| Crystal | Symmetry | Case | Theory | Result | lab value |
|---|---|---|---|---|---|
| cubic PtZrSi | F-43m | -1% biaxial strain parallel to (001) | DFT-PBE | theoretical density 9.162 g/cc; average distance from each atom to its closest neighbor 2.645 Å; minimum first-shell distance around Si 2.645 Å; longest Si–neighbour distance in the first coordination sphere 2.645 Å; out-of-plane strain normal to (001) 1.139 % | - |
| marcasite-type RuP2 | - | - | DFT-PBE | theoretical density 6.133 g/cc; average distance from each atom to its closest neighbor 2.287 Å; cell parameter a 5.141 Å; unit-cell edge length b 5.922 Å; lattice constant c 2.900 Å; average of the 4 shortest interatomic distances from the P site 2.344 Å | density 6.261 g/cm³ (x-ray), a = 5.117, b = 5.891, c = 2.871 Å (diffraction, on the paper's own axes) |
| tetragonal SiTa | I-4m2 | - | DFT-PBE | theoretical density 10.25 g/cc; average distance from each atom to its closest neighbor 2.542 Å; cell parameter a 4.880 Å; lattice constant c 2.843 Å; average of the 6 shortest interatomic distances from the Ta site 2.642 Å | - |
| hexagonal BeAgAs | P63/mmc | - | DFT-PBE | theoretical density 6.254 g/cc; average distance from each atom to its closest neighbor 2.462 Å; cell parameter a 3.807 Å; lattice constant c 8.115 Å; average of the 12 shortest interatomic distances from the Ag site 2.991 Å | - |
| tetragonal CuW | P4/nmm | - | DFT-r2SCAN | theoretical density 14.61 g/cc; average distance from each atom to its closest neighbor 2.581 Å; cell parameter a 3.187 Å; lattice constant c 5.535 Å; average of the 14 shortest interatomic distances from the W site 2.834 Å | - |
| orthorhombic HfSiO4 | Fmmm | - | DFT-PBEsol | theoretical density 3.190 g/cc; average distance from each atom to its closest neighbor 1.721 Å; cell parameter a 5.567 Å; unit-cell edge length b 13.53 Å; lattice constant c 14.96 Å; average of the 4 shortest interatomic distances from the Hf site 1.921 Å | HfSiO4 (phase not stated): density 6.97 g/cm³ |
| PbZnTiS4 | R3m | - | PBE+D3(BJ) | theoretical density 4.780 g/cc; average distance from each atom to its closest neighbor 2.443 Å; cell parameter a 3.619 Å; lattice constant c 41.21 Å; average of the 6 shortest interatomic distances from the Ti site 2.478 Å | - |
| monoclinic Al3GaIn2N3As3 | Cm | - | DFT-r2SCAN | theoretical density 4.978 g/cc; average distance from each atom to its closest neighbor 2.081 Å; cell parameter a 6.412 Å; unit-cell edge length b 11.13 Å; lattice constant c 6.411 Å; ∠(a, c) of the conventional cell 109.4 deg | - |